Experimentally, InN (P63mc) at ambient pressure has a band gap of 0.7 eV (approximate). Calculations on InN (at 3 GPa) with TPSS yield a theoretical bandgap of 0.00 eV. Experimentally, AlH3 (R-3c) at ambient pressure has an optical gap of 3.72 eV (powder, UV-vis diffuse reflectance absorption edge). With GW (G0W0@PBE), we obtain for AlH3 (R-3c) (at 3 GPa) a theoretical bandgap of 4.70 eV. Calculations on YPS$_{4}$ (I$\bar{4}$) with HSE06@PBE yield a theoretical bandgap of 2.50 eV. When ZnO (P63mc) is measured, the band gap is 3.37 eV (300 K). Calculations on rock-salt ZnO (Fm$\bar{3}$m) with HSEsol yield a theoretical bandgap of 2.62 eV. Experimentally, BN (h-BN, P63/mmc) has a band gap of 6.1 eV. Calculations on BN (Fmm2) with GW (G0W0@PBEsol) yield a theoretical bandgap of 4.94 eV. Calculations on TiRuAgAl (I$\bar{4}$m2) with revTPSS yield a theoretical bandgap of 0.00 eV. With r²SCAN, we obtain for GaBPSb (P3m1) a theoretical bandgap of 0.86 eV. In the lab, Ca2ZnN2 (I4/mmm) shows a band gap of 1.6 eV (crystalline Ca2ZnN2, powder). With GLLB-SC, we obtain for Ca$_{2}$ZnN$_{2}$ (I4/mmm) a theoretical bandgap of 2.37 eV.